First-principles data

cubic AgBC$_{4}$N$_{4}$ (silver tetracyanoborate) (No. 215), under uniaxial strain of -3% in the [001] direction, other dimensions fixed; HSE06; calculated bandgap energy 5.85 eV
tetragonal Al1 In1 Ti2 (No. 119); HSE06; calculated bandgap energy 0.00 eV
GaAlAs2 (Pmm2); LDA; calculated bandgap energy 1.11 eV
BaB2GeO6 (R-3); r2SCAN; calculated bandgap energy 4.97 eV
rhombohedral Fr1 Lu1 Se2 (No. 166); r2SCAN; calculated bandgap energy 2.17 eV
CuAuHgSiSe4 (I-4); PBEsol; calculated bandgap energy 0.00 eV
tetragonal Ag1 Ca1 Cu1 Si2 (No. 119), under 6 GPa; PBEsol; calculated bandgap energy 0.00 eV
monoclinic Ti$_{3}$N$_{4}$ (titanium(IV) nitride) (No. 12), in the unit cell of Hf$_{3}$N$_{4}$; MS2; calculated bandgap energy 0.72 eV [observed: unstrained Ti3N4 (phase not stated): optical gap 0.93 eV]
SnGeTe2 (Pm); PBEsol (remark: doubtful); calculated bandgap energy 0.00 eV
Ta2O5 (Cmmm), +3.6% shear strain between [100] and [010]; revPBE0; calculated bandgap energy 4.52 eV [observed: unstrained Ta2O5 (phase not stated): band gap 3.9 eV]
MgZn2S2Te (P3m1), on the lattice of CdZn2S2Te; GW (G0W0 from HSE06); calculated bandgap energy 1.92 eV
rhombohedral Br2 Ca1 Zn1 (No. 166), in the unit cell of CaHgBr$_{2}$; HISS; calculated bandgap energy 3.03 eV
hexagonal Hg1 Sn1 Yb1 (No. 186), biaxial ε$_{∥}$ = -2%, (0001) plane; PBEsol; calculated bandgap energy 0.00 eV
tetragonal Cd1 Pb4 Te5 (No. 139); DSH; calculated bandgap energy 0.55 eV
Zr2Pt2GaP (I-42d); r2SCAN+rVV10; calculated bandgap energy 1.27 eV
tetragonal Nb2 Pt1 (No. 140), biaxial ε$_{∥}$ = +1.6%, (001) plane; PBEsol; calculated bandgap energy 0.00 eV [observed: unstrained Nb2 Pt1 (P42/mnm): band gap 0 eV (a metal, no gap)]
RaSrBr4 (R-3m), +2% biaxial strain in the (0001) plane; HSE06; calculated bandgap energy 5.18 eV
Cu4Sn2Se3STe2 (P1); HSE06; calculated bandgap energy 0.72 eV
monoclinic WP$_{2}$ (tungsten diphosphide) (No. 12), biaxial ε$_{∥}$ = +1.5%, (100) plane; HSE06; calculated bandgap energy 0.00 eV [observed: unstrained WP2 (Cmc21): band gap 0 eV (a metal, no gap)]
cubic Al2 C1 Y6 (No. 225), in the unit cell of Y$_{6}$Al$_{2}$O; LAK; calculated bandgap energy 0.00 eV
Cd2ZnS3 (Cmc21); HSE06; calculated bandgap energy 2.47 eV
orthorhombic C2 N1 V3 (No. 71), biaxial ε$_{∥}$ = +1%, (001) plane; MS-PBEl; calculated bandgap energy 0.00 eV
rhombohedral Cl6 K2 Rb1 Sc1 (No. 148), under uniaxial strain of +1.5% in the [11-20] direction, other dimensions fixed; r2SCAN; calculated bandgap energy 4.62 eV
orthorhombic Ba1 Cu1 La1 S2 Te1 (No. 63); vdW-DF-cx; calculated bandgap energy 0.91 eV
face-centered cubic palladium, biaxially strained by +1.5% in the (111) plane, cell otherwise fixed; LDA; calculated bandgap energy 0.00 eV [observed: unstrained Pd (Fm-3m): band gap 0 eV (a metal, no gap)]
Sc3PtIn2 (P4/mmm); HSE06; calculated bandgap energy 0.00 eV
tetragonal La2 Mg2 Pd1 (No. 139); HSE06; calculated bandgap energy 0.00 eV
Ga6N2P3As (P3m1); HISS; calculated bandgap energy 0.00 eV
tetragonal Ga2 La3 (No. 139), biaxial ε$_{∥}$ = -3%, (001) plane; SCAN+rVV10; calculated bandgap energy 0.00 eV
hexagonal TiAs (titanium arsenide) (No. 187); HISS; calculated bandgap energy 0.00 eV [observed: TiAs (P63/mmc): band gap 0 eV (metallic, no gap)]
cubic Ir4 Sr1 Y1 (No. 216); HSE06; calculated bandgap energy 0.00 eV
orthorhombic O4 Si1 Sn1 (No. 65), under 5 GPa; DD-r2SCANH; calculated bandgap energy 5.66 eV